Computed values

Formula  Space group  Case  Functional  Remark  Result  lab value
KNaTeBr6  P312  +1% uniaxial strain along [11-20], other dimensions held  DFT-PBEsol  without LO-TO splitting  highest Γ-point phonon frequency 197 1/cm  -
CuFSrTe  P4/nmm, #129  uniaxial strain ∥ [100]: -1.2%  DFT-r2SCAN  -  lattice constant c 9.274 Å; ρ_calc 6.003 g/cm3; average distance from each atom to its closest neighbor 2.573 Å; shortest Cu nearest-neighbour distance 2.650 Å; first-shell Cu bond distance (max.) 2.980 Å; average transverse strain 0.380 %  unstrained CuFSrTe (P4/nmm): a = 4.247, c = 9.2 Å (diffraction cell quoted from ICSD entry 183708)